Calculated properties

tetragonal manganese iron magnesium nitride (MnFe2MgN) (P4/mmm, #123), (001) biaxial strain, ε = +2%
functional: r2SCAN
remark: doubtful: it relaxed to a cell whose proportions differ from the given one's by over 8%
average volume per atom: 12.4 Å³/atom

tetragonal Mg2HfPb intermetallic (P4/mmm, #123), [100]–[001] shear strain: +6.75%
functional: HSE06
calculated band gap Eg: 0.00 eV

Au6Al (R-3), at 20 GPa
functional: r2SCAN+D3(BJ)
density of electronic states g(E) within roughly 0.2 eV on either side of the Fermi level: 0.272 states/eV per atom

orthorhombic ZrCs2I3Cl3 (Fmm2, #42)
functional: DSH
calculated minimum direct band gap: 4.362 eV

tetragonal CuSr2O2Cl2 (I4/mmm, #139)
functional: MACE-MPA-0 (machine-learned potential)
average volume per atom: 18.4 Å³/atom
measured: volume = 17.63 Å³/atom (diffraction)

monoclinic manganese molybdenum oxide (MnMoO4) (C2/c, #15)
functional: rVV10
remark: not the ground state
mass per unit volume: 4.910 g/cc
mean nearest-neighbour distance: 1.865 Å
lattice parameter a: 6.575 Å
cell length b: 11.97 Å
c-axis lattice parameter: 4.886 Å
cell angle beta (conventional cell): 130.9 deg
measured: MnMoO4 (α, C2/m): density = 4.05 g/cm³ (297 K, pycnometry)

2H β-GaSe, uniaxial [11-20] strain of -1%
functional: HSE06+D3
calculated minimum direct band gap: 2.050 eV
strain energy Es: 1.232 meV/atom
tension-positive uniaxial stress: -0.929 GPa
measured: unstrained GaSe (P63/mmc): smallest direct gap = 1.97 eV (powder, diffuse reflectance)

CaNi5 (P6/mmm)
functional: SevenNet-0 (machine-learned potential)
average volume per atom: 13.6 Å³/atom

rhombohedral Mg4HgSe2Te3 (R3m, #160), uniaxial [11-20] strain of +0.8%
functional: r2SCAN
c-axis lattice parameter: 54.35 Å
mass per unit volume: 4.473 g/cc
mean nearest-neighbour distance: 2.698 Å
smallest first-neighbour distance of mercury: 2.683 Å
maximum first-shell Hg–neighbour separation r_max: 2.800 Å
mean ε_trans: -0.269 %

hexagonal HfNiAl intermetallic (P-62m, #189)
functional: r2SCAN
lattice parameter a: 6.835 Å
c-axis lattice parameter: 3.417 Å
mass per unit volume: 9.521 g/cc
mean nearest-neighbour distance: 2.548 Å
smallest first-neighbour distance of hafnium: 2.683 Å
maximum first-shell Hf–neighbour separation r_max: 2.979 Å

orthorhombic Sr2Co2In intermetallic (Immm, #71), ferromagnetic
functional: r2SCAN+rVV10
formation enthalpy: 0.10 eV/atom

trigonal sodium hafnium fluoride (Na2HfF6) (P-31m, #162)
functional: PBEsol
remark: without LO-TO splitting
highest Γ-point phonon frequency: 589 cm-1